First-principles data

We ran PBEsol on rhombohedral Cs3K2LiSb2 [#166] (remark: without LO-TO splitting) and found that its highest optical phonon frequency at Γ is 450 1/cm.
We ran PBEsol on L12 PdCu3 [#221] (at 1.5 GPa) (remark: without LO-TO splitting) and found that its highest optical phonon frequency at Γ is 253 1/cm.
We ran PET-OMat-S (machine-learned potential) on SiC [C2/m] (-3.6% uniaxial strain along [100]) (remark: without LO-TO splitting) and found that its highest optical phonon frequency at Γ is 1013 1/cm. In experiments on unstrained SiC (3-layer polytype, F-43m), the highest zone-centre phonon is 795 cm⁻¹ (Raman).
When Sc4Au3Cd [R-3m] (at 3 GPa) is calculated with r2SCAN (remark: without LO-TO splitting), the highest optical phonon frequency at Γ is 230 1/cm.